We ran DFT (PBE) on AlBC (Cmcm, no. 63) and found that its net magnetic moment μ is 0.0 μ_B/atom.
When AlF6KTl2 (Fm-3m, no. 225) is calculated with an optimally tuned hybrid (PBE-based, with a spin-orbit correction), the calculated difference between the minimum direct gap and the fundamental gap with the optimally tuned hybrid functional is 0.00 eV.
We ran DFT (PBE) on BaO5PdSm2 (P4/mbm, no. 127) (remark: 4f moments left out) and found that its net magnetic moment μ is 0.0 μ_B/atom.
We ran DFT (PBE) on KMnP (P4/nmm) and found that its V/N is 28 A^3/atom. In the lab, it shows a volume of 23.36 Å³/atom (diffraction).